Crystal  Symmetry  System  Functional  Remark  Result  lab value
HfO2 (hafnia)  P42/nmc  niobium-on-hafnium substitution (Nb_Hf), 1 in 8  DFT-PBEsol  -  calculated maximum gap around the Fermi energy 3.312 eV; calculated electronic gap between occupied and empty levels 0.000 eV  undoped HfO2 (phase not stated): band gap = 5.5 eV (approximate)
SnZnSe2  R3m  -  PBE0@PBE  -  calculated band gap Eg 1.21 eV  -
NaLiSb2Se4(010) slab  Cm  14.3 Å film  PET-OMat-S (machine-learned potential)  -  surface energy 0.13 J m-2  -
C  R-3m  sheet, 3 layers  r2SCAN+rVV10  doubtful  electron work function 4.33 eV  C (graphene, P63/mmc): work function = 4.6 eV (monolayer)